Simulation summary

## C4H5N3O2 [P1], at 2 GPa
PET-OMat-S+D3(BJ) (machine-learned potential) results
remark: doubtful: it relaxed to a cell whose proportions differ from the given one's by over 8%
volume: 8.5 Å³ per atom
experimental value: C4H5N3O2 (P1) at ambient pressure: volume 9.69 Å³/atom (105 K, diffraction)

## CaSnBi$_2$O$_8$ [Cmmm, No. 65]
PBEsol results
volume: 13.7 Å³ per atom

## La$_2$SbSe [P4/mmm, No. 123]
PET-OMat-S (machine-learned potential) results
volume: 31.9 Å³ per atom

## CaCu$_2$VS$_4$ [I$\bar{4}$2m, No. 121], at 3 GPa
PBEsol results
volume: 19.0 Å³ per atom

## Cs$_3$FeS$_4$ [I4/mmm, No. 139]
HSE06 results
remark: not the ground state
volume: 36.5 Å³ per atom

## Zn$_4$N [Pm$\bar{3}$m, No. 221]
vdW-DF2 results
volume: 16.7 Å³ per atom

## rock-salt YN [Fm$\bar{3}$m, No. 225]
LDA results
volume: 14.0 Å³ per atom
experimental value: volume 14.65 Å³/atom (diffraction)

## Nb3Al2 [P4/mbm], at 10 GPa
r2SCAN-L results
volume: 16.2 Å³ per atom

## La4PdAg3 [Pmm2]
HSE06 results
volume: 28.4 Å³ per atom

## L12 FePd$_3$, at 5 GPa
HSEsol results
volume: 13.7 Å³ per atom

## Ti$_3$GeO [Pm$\bar{3}$m, No. 221]
MS-B86bl results
remark: doubtful
volume: 14.0 Å³ per atom

## YSc$_6$InN$_8$ [C2/m, No. 12]
r2SCAN results
volume: 12.1 Å³ per atom

## AuZn$_2$Sn [P4/mmm, No. 123]
PET-MAD-S 1.6 (machine-learned potential) results
volume: 18.6 Å³ per atom

## Hf2Zr2Al3 [P6/mmm], +2% biaxial strain in the (0001) plane
HSE06 results
volume: 19.9 Å³ per atom

## Pb$_4$SnS$_3$Se$_2$ [I4/mmm, No. 139], at 4 GPa
r2SCAN+SOC results
volume: 25.5 Å³ per atom

## In5Ga3Te4Se4 [P3m1]
HSE06+D3 results
volume: 31.1 Å³ per atom